Computed values

| Compound | Symmetry | Method | Bulk modulus (Reuss bound) at room temperature calculated with r²SCAN [GPa] | measured |
|---|---|---|---|---|
| TiNi4P2 | P42/mnm | r2SCAN, Reuss's bound at 300 K | 198.2 | - |
| inverse perovskite InSc3C | - | r2SCAN, Reuss's bound at 300 K | 100.6 | - |
| chromium trifluoride | R-3c, #167 | r2SCAN, Reuss's bound at 300 K | 29.7 | bulk modulus 29.2 GPa |
| GaFe3Ge2 | P6/mmm, #191 | r2SCAN, Reuss's bound at 300 K | 119.6 | - |
| Ca2Sb2O7 | Imma | r2SCAN, Reuss's bound at 300 K | 149.2 | bulk modulus 154.6 GPa (295 K, high-pressure X-ray diffraction to 9.23 GPa) |
| half-Heusler RuTaSb | - | r2SCAN, Reuss's bound at 300 K | 187.3 | - |
| GaLaOSe2 | Pca2_1, #29 | r2SCAN, Reuss's bound at 300 K | 53.4 | - |
| BCTSe | Ama2, #40 | r2SCAN, Reuss's bound at 300 K | 37.9 | - |
| Al6Pd5 | Immm, #71 | r2SCAN, Reuss's bound at 300 K | 143.2 | - |
| CuIr2Sm2 | Immm, #71 | r2SCAN, Reuss's bound at 300 K | 121.4 | - |
| YTi4N6 | Cmcm | r2SCAN, Reuss's bound at 300 K | 225.3 | - |
| Sc5Si2Te2 | Cmce | r2SCAN, Reuss's bound at 300 K | 70.6 | - |
| Co9Ge4B2 | I-42m, #121 | r2SCAN, Reuss's bound at 300 K | 184.0 | - |
| La2Al2Ge3 | C2/m | r2SCAN, Reuss's bound at 300 K | 67.4 | - |
| U2RhC2 | I4/mmm | r2SCAN, Reuss's bound at 300 K | 156.0 | - |
| Al2MgSi2 | P-3m1, #164 | r2SCAN, Reuss's bound at 300 K | 64.3 | - |